Computed values

Formula & Space group & Theory & Bulk modulus B0 [GPa] & lab value \\
\hline
InTe & P63/mmc & r2SCAN+rVV10 & 23 & InTe (I4/mcm): bulk modulus 28.7 GPa (high-pressure diffraction) \\